DFT results

PaB12 (Fm-3m, cubic), compare: mixture | PBE | electronic band gap at the PBE level: 0.00 eV
Mg2ScCr3Se8 (R-3m, rhombohedral) | r2SCAN | theoretical band gap: 1.35 eV
CrFe2As (Cmcm, orthorhombic) | r2SCAN | volumetric mass density: 7.17 g/cm3 | energy relative to the most stable decomposition products: 59 meV per atom | cohesive energy per atom: 4.06 eV atom⁻¹ | DOS at EF: 0.57 per eV per atom
beta-MnGa2S4 | r2SCAN | theoretical band gap: 2.36 eV [measured: MnGa2S4 (I-4): band gap 3.47 eV (single crystal, in the basal plane, spectroscopic ellipsometry)]
Pt3Ga (I-4, tetragonal) | r2SCAN | net magnetization: 0.00 μB per atom
ZrCl2 (Pnma) | PBE | formation energy per atom: -1.68 eV atom⁻¹ [measured: ZrCl2 (phase not stated): formation enthalpy -502 kJ/mol (298.15 K)]
CeMg2C2 (P-3m1, trigonal) | r2SCAN | bulk modulus: 114 GPa
Mn4SiTe2 (I4/mmm, tetragonal) | r2SCAN+rVV10 | atomic volume: 23.1 Å³ per atom